Simulation summary

Task: estimate the PBEsol result for CuGaSe2 [P4/mmm, No. 123].
Answer: volume 17.7 A^3/atom
Experimentally, CuGaSe2 (I-42d) has a volume of 21.76 Å³/atom (293 K, diffraction).

Q: What does PBE+D3(BJ) give for InSb3Se6 [R3m, No. 160]?
A: The ρ is 6.110 g/cc, the average nearest-neighbor distance ⟨d_NN⟩ is 2.803 Å, the unit-cell edge length a is 4.019 Å, the unit-cell edge length c is 55.61 Å and the average distance from the Se site to the atoms in its nearest-neighbour shell is 2.866 Å.

Q: What does GW (G0W0@PBE) give for AuI [P42/ncm, No. 138]?
A: The calculated energy band gap is 2.26 eV.

Task: estimate the r2SCAN result for ordered Hf0.5Zr0.5O2 [Pc, No. 7] (P = 4 GPa).
Answer: calculated E_g (direct) 4.513 eV

Task: estimate the PBEsol result for ordered Ge0.5Si0.5O2 [C2/m, No. 12].
Answer: volume 9.6 A^3/atom

Task: estimate the rev-vdW-DF2 result for CdPbO2 [P4mm, No. 99] (at the lattice parameters of CdSnO2).
Answer: average nearest-neighbor distance ⟨d_NN⟩ 2.218 Å and mean distance between the lead site and the 4 closest atoms 2.308 Å

Q: What does LDA give for rutile (TiO2)?
A: The calculated energy band gap is 1.78 eV.
In the lab, it shows a band gap of 3.05 eV (rutile).

Q: What does r²SCAN+rVV10 give for ScTaO4 [Pnc2, No. 30]?
A: The wavenumber of the lowest-lying optical phonon at the Brillouin zone centre (negative if imaginary) is 138.7 cm-1.